Task: estimate the rMGGAC result for Na2ZnSnSTe3 (Cm).
Answer: calculated bandgap 0.95 eV

Task: estimate the LDA+U result for the scandium zinc hafnium oxide Sc2ZnHfO6 (R3).
Answer: calculated bandgap 4.36 eV

Task: estimate the DFT-r2SCAN result for In4GaP2Sb3 (R3m) (+2% biaxial strain in the (0001) plane).
Answer: calculated bandgap 0.00 eV

Q: What does r2SCAN+SOC give for intermetallic Mo3Ru (Immm)?
A: The calculated bandgap is 0.00 eV.
Experimentally, Mo3Ru (A15, Pm-3n) has a band gap of 0 eV (a metal, no gap).

Q: What does DFT-r2SCAN give for the yttrium scandium indium nitride YScIn2N4 (R3m) (-2% uniaxial strain along [0001])?
A: The calculated bandgap is 1.62 eV.

Q: What does DFT-PBEsol give for scheelite-type CaMoO4 (I41/a) (+3% biaxial strain in the (110) plane)?
A: The calculated bandgap is 3.32 eV.
In the lab, unstrained CaMoO4 (I41/a) shows a band gap of 3.87 eV (powder, optical band gap).

Q: What does TM give for intermetallic YAuAgGa (Imm2)?
A: The calculated bandgap is 0.00 eV.

Q: What does HSEsol+SOC give for intermetallic Ni2AuCd (P4/mmm)?
A: The calculated bandgap is 0.00 eV.

Q: What does DFT (LDA) give for Ag2ZnGeS4 (I-42m)?
A: The calculated bandgap is 0.45 eV.
Experiment gives it a band gap of 2.5 eV (tetragonal).

Q: What does r2SCAN50 give for SnCd4SeTe4 (R3m)?
A: The calculated bandgap is 3.04 eV.

Task: estimate the DFT-r2SCAN result for the cesium rubidium zinc telluride CsRbZnTe (I-4m2).
Answer: calculated bandgap 2.06 eV

Task: estimate the DFT-HSE06 result for Sn2Pb4SiO8 (I-4m2).
Answer: calculated bandgap 2.46 eV

Task: estimate the rVV10 result for GeSnS2Se2 (Cm) (on the lattice of ZrSnS2Se2) (remark: doubtful: the gap is so narrow that the bands may be crossed or inverted).
Answer: calculated bandgap 0.05 eV

Q: What does HISS+SOC give for intermetallic BaCaCu (I4mm)?
A: The calculated bandgap is 0.00 eV.

Q: What does DFT-PBEsol give for TaCu (P-6m2) (on the lattice of TaAl)?
A: The calculated bandgap is 0.00 eV.

Q: What does B1WC give for NaAsS2 (Cc)?
A: The calculated bandgap is 2.50 eV.
In the lab, NaAsS2 (P21/c) shows a band gap of 2.23 eV.

Task: estimate the DSH result for CdI2-type NiO2 (+2.4% shear strain between [1-100] and [0001]).
Answer: calculated bandgap 3.21 eV

Q: What does OFR2 give for the sodium gold lead selenide NaAuPbSe2 (P2/c)?
A: The calculated bandgap is 0.81 eV.

Q: What does DFT-HSE06 give for Ga3B4P7 (I-4m2) (-3% biaxial strain in the (100) plane, other dimensions held)?
A: The calculated bandgap is 0.56 eV.

Q: What does DFT-r2SCAN give for the strontium calcium telluride SrCa5Te6 (C2/m)?
A: The calculated bandgap is 1.99 eV.

Task: estimate the DSH+SOC result for AlSnO3 (P-31m) (on the lattice of AlGeO3).
Answer: calculated bandgap 5.65 eV

Task: estimate the LMBJ result for the lanthanum lutetium tantalum oxide LaLuTa2O8 (C2).
Answer: calculated bandgap 5.23 eV

Task: estimate the DFT-r2SCAN result for La2RuPd (Fm-3m).
Answer: calculated bandgap 0.00 eV

Q: What does r2SCAN+SOC give for the mercury thallium lead chloride HgTl2PbCl4 (C2/m) (-3% biaxial strain in the (100) plane)?
A: The calculated bandgap is 1.87 eV.